According to DFT (PBEsol), NaCl-type HfC (remark: without LO-TO splitting) has a top optical phonon of 451 cm⁻¹.

At the rSCAN level, hcp Mg (P63/mmc) (remark: without LO-TO splitting) shows a top optical phonon of 254 cm⁻¹. In experiments on it, the highest zone-centre phonon is 7.23 THz (hcp, 290 K, Γ3+ mode, from force-constant fit to measured phonon data).

According to DFT (PBE), tetragonal BaTiO3 (P4mm) (remark: without LO-TO splitting) has a top optical phonon of 573 cm⁻¹. In experiments on it, the highest zone-centre phonon is 519 cm⁻¹ (polycrystal, Raman).

At the DFT (PBEsol) level, C54 TiSi2 (at 3 GPa) (remark: without LO-TO splitting) shows a top optical phonon of 454 cm⁻¹.

According to PBE+D3(BJ), the titanium molybdenum sulfide TiMoS4 (P-6m2, #187) (remark: without LO-TO splitting) has a top optical phonon of 445 cm⁻¹.

At the DFT (PBEsol) level, PbZrO3 (Amm2) (at 1.5 GPa) (remark: without LO-TO splitting) shows a top optical phonon of 567 cm⁻¹.

According to revPBE+D3(BJ), rock-salt InAs (Fm-3m) (remark: without LO-TO splitting) has a top optical phonon of 133 cm⁻¹. Measurements on InAs (zinc blende, F-43m) find a highest zone-centre phonon of 218.7 cm⁻¹ (300 K, micro-Raman backscattering).

At the DFT (PBEsol) level, ordered Ge0.25Si0.75O2 (Immm, #71) ([010], [100] shear strain component = +2.25%) (remark: without LO-TO splitting) shows a top optical phonon of 904 cm⁻¹.

At the DFT (PBE) level, h-TiAl2 (+2% uniaxial deformation along [010], cell otherwise fixed) (remark: without LO-TO splitting) shows a top optical phonon of 340 cm⁻¹.

At the PET-OMAD-S (machine-learned potential) level, w-BN (P63mc) (-2% biaxial strain in the (10-10) plane) (remark: without LO-TO splitting) shows a top optical phonon of 1154 cm⁻¹. Measurements on unstrained BN (hexagonal, AA' stacking, P63/mmc) find a highest zone-centre phonon of 1366 cm⁻¹ (Raman spectroscopy).

According to RPBE, GeS (R3m) (remark: doubtful: it relaxed to a cell whose proportions differ from the given one's by over 8%; without LO-TO splitting) has a top optical phonon of 252 cm⁻¹.

According to DFT (PBE), a free-standing 2D crystal of gallium sulfide GaS (ΔL/L_0 = +6% along the in-plane direction orthogonal to a shortest lattice vector, other dimensions clamped) (remark: without LO-TO splitting) has a top optical phonon of 337 cm⁻¹.